* Pt3Co2 (space group Cmmm): GGA-PBEsol atomic volume 13.4 Å³/atom
* YInIr2O7 (space group Imma): GGA-PBEsol atomic volume 11.5 Å³/atom
* Mn3Co2IrSi6 (space group C2/m): r2SCAN-L atomic volume 11.1 Å³/atom
* ordered SrSe0.25Te0.75 (space group Cmmm), uniaxially strained by -2.4% along [100]: PET-MAD-S 1.6 (machine-learned potential) atomic volume 35.3 Å³/atom
* Bi2Te3 (space group P2_1/m): GGA-PBEsol atomic volume 35.0 Å³/atom [experiment: Bi2Te3 (R-3m): volume 33.95 Å³/atom (diffraction)]
* SrBi2O6 (space group P-31m), external pressure of 2.5 GPa: r²SCAN atomic volume 15.6 Å³/atom [experiment: SrBi2O6 (P-31m) at ambient pressure: volume 15.77 Å³/atom (diffraction)]
* Mn3AlB4 (space group Pmmm), -1% (001) biaxial strain: GGA-PBEsol atomic volume 8.2 Å³/atom
* AlPS2Se2 (space group P1): r²SCAN atomic volume 24.9 Å³/atom
* AuCu5P (space group P4/mmm): r²SCAN atomic volume 13.3 Å³/atom
* ordered Hf2.5Zr0.5Se4 (space group P1), uniaxially strained by +1% along [001]: r²SCAN atomic volume 22.1 Å³/atom
* Li7Ni3 (space group C2/m): r²SCAN atomic volume 12.9 Å³/atom
* CaLaAuCu (space group F-43m): PET-OMAD-S (machine-learned potential) atomic volume 23.5 Å³/atom
* La4Pd3Rh (space group P-1): MACE-MPA-0 (machine-learned potential) atomic volume 25.6 Å³/atom
* GeC (space group R3m): PET-MAD-S 1.6 (machine-learned potential) atomic volume 11.9 Å³/atom
* Ca3NdPd4 (space group P4/mmm): MACE-MPA-0 (machine-learned potential) atomic volume 22.5 Å³/atom
* Sn2Te3 (space group P1): r²SCAN atomic volume 34.6 Å³/atom
* NaNi2AlSe4 (space group I-42m): vdW-DF atomic volume 22.5 Å³/atom
* Ag2MnI6 (space group Fm-3m): GGA-PBEsol atomic volume 32.2 Å³/atom
* Cu4ZrSnO6 (space group Cm): MACE-MPA-0 (machine-learned potential) atomic volume 13.1 Å³/atom
* ordered GaP0.75As0.25 (space group R3m): r²SCAN atomic volume 20.9 Å³/atom
* chalcopyrite-type ZnSnSb2, uniaxially strained by +3% along [100]: r2SCAN+SOC atomic volume 31.9 Å³/atom
* Ru2RhAgAl6 (space group Amm2): r²SCAN atomic volume 14.1 Å³/atom
* ordered InAs0.75Sb0.25 (space group P-4m2): GGA-PBEsol atomic volume 29.6 Å³/atom
* C4H6N2O4 (space group P-1), external pressure of 1 GPa: r2SCAN+D3(BJ) atomic volume 8.3 Å³/atom [experiment: C4H6N2O4 (P-1) at ambient pressure: volume 9.08 Å³/atom (150 K, diffraction)]
* Cu2ZnSnSe2Te2 (space group P1), P1 atomic arrangement with 67% mixed pairs: GGA-PBEsol atomic volume 25.2 Å³/atom
* Hf4RuAg3 (space group P4/mmm): PET-OMat-S (machine-learned potential) atomic volume 19.1 Å³/atom
* NaCu2LaP2 (space group P-3m1): GGA-PBEsol atomic volume 18.6 Å³/atom
* AgAlTe2 (space group I-42d), -3% (100) biaxial strain: GGA-PBEsol atomic volume 29.1 Å³/atom [experiment: unstrained AgAlTe2 (I-42d): volume 29.31 Å³/atom (diffraction)]
* Cd4SnSiO8 (space group P2/m): r²SCAN atomic volume 11.9 Å³/atom
* MgCdZn4Se6 (space group P3m1): r²SCAN atomic volume 24.3 Å³/atom
* La2CoSiGe (space group Cm), uniaxially strained by -0.8% along [100]: PET-OMat-S (machine-learned potential) atomic volume 22.7 Å³/atom
* CrCoGe (space group P6_3/mmc): GGA-PBEsol atomic volume 11.8 Å³/atom [experiment: volume 12.43 Å³/atom (300 K, diffraction)]